Calculated properties

strontium titanate (SrTiO3) in P4mm
functional: SCAN
average volume per atom: 12 A^3/atom
measured: SrTiO3 (Pm-3m): volume 11.91 Å³/atom (diffraction)

calcium ruthenium tantalum oxide (Ca2RuTaO6) in P4/mmm
functional: DFT-PBEsol
total magnetic moment per atom: 0.1 μB per atom